| Compound | System | Functional | Theoretical energy band gap [eV] | experiment |
|---|---|---|---|---|
| kesterite CZTSe | +2.4% biaxial strain parallel to (001), zero out-of-plane strain | PBE+D3(BJ) | 0.00 | unstrained Cu2ZnSnSe4 (tetragonal (kesterite or stannite), I-4): band gap = 0.95 eV (300 K, spectroscopic ellipsometry) |